{"compound": "YbCo2Si2", "space_group": "I4/mmm", "method": "r2SCAN", "remark": "the magnetic order is undecided", "largest atomic moment [μB]": 0.34, "magnetisation [T]": 0.05, "size of the spin polarisation at Fermi level [%]": 52, "lead of parallel spins over the best other order [meV per magnetic atom]": 1, "experiment": "saturation moment per atom 0.28 μB (in a saturating field, along a, 0.05 K, Faraday magnetometry)"}